Calculated properties

* GaCdAgTe2Se (Cc, no. 9), (100)-plane biaxial strain: +3%: hybrid DFT (HSE06) lattice parameter along the a axis 7.604 Å, b-axis length 13.49 Å, lattice parameter c 7.931 Å, calculated density 5.494 g cm⁻³, mean NN distance 2.608 Å, minimum first-shell distance around Cd 2.733 Å
* germanium(IV) selenide (GeSe2) (Fdd2, no. 43), +2.4% biaxial strain parallel to (100), zero out-of-plane strain: DFT (r2SCAN) theoretical lowest direct band-gap energy E_dir 1.970 eV [expt.: unstrained GeSe2 (P21/c): band gap 2.74 eV (at an unstated temperature)]
* C2H8N4O3 (P21/c, no. 14), at p = 1.5 GPa: rVV10 mean atomic volume 8.0 Å³/atom [expt.: C2H8N4O3 (P21/c) at ambient pressure: volume 8.65 Å³/atom (293 K, diffraction)]
* AlCdAuTe3 (Cm, no. 8): r2SCAN50 theoretical bandgap energy 2.99 eV
* Ca2C (Fm-3m): LDA (VWN) theoretical bandgap energy 0.20 eV
* ordered Sn0.25Ge0.75 (I-42d, no. 122): DFT (r2SCAN) density of electronic states g(E) within roughly 0.2 eV on either side of the Fermi level 0.007 states/eV per atom
* Zr3NbAl2C2 (P3m1), +2% biaxial strain in the (0001) plane, other dimensions held: WC theoretical bandgap energy 0.00 eV
* Ni3PtSi2 (P-6m2, no. 187), at p = 4.5 GPa: HSE12 theoretical bandgap energy 0.00 eV
* Ti5Mo4Ni (P4/mmm): MACE-MPA-0 (machine-learned potential) lowest optical phonon frequency at Γ (imaginary shown as negative) 30.97 1/cm
* Sr2TeSe2 (I4/mmm), at 1 GPa: vdW-DF-cx directionally averaged hole effective mass (harmonic mean) 0.509 m_0
* Mg5CdSSe5 (P3m1, no. 156): DFT (r2SCAN) mean atomic volume 26.0 Å³/atom
* WC-type niobium mononitride: DFT (r2SCAN) density of electronic states g(E) within roughly 0.2 eV on either side of the Fermi level 0.089 states/eV per atom
* CrNb3ZrN5 (Imm2, no. 44): PBEsol+DMFT largest long-lived d-shell local moment in the paramagnetic state 2.384 Bohr magnetons, largest instantaneous d-shell magnetic moment 2.809 Bohr magnetons
* Bi2MgTe4 (R-3m, no. 166): r2SCAN+D3(BJ) formation enthalpy -0.47 eV per atom
* AlW4Ti5 (P4/mmm, no. 123): DFT (r2SCAN) mean atomic volume 16.0 Å³/atom
* Cu5O8 (F-43m): DFT (PBEsol) formation enthalpy -0.31 eV per atom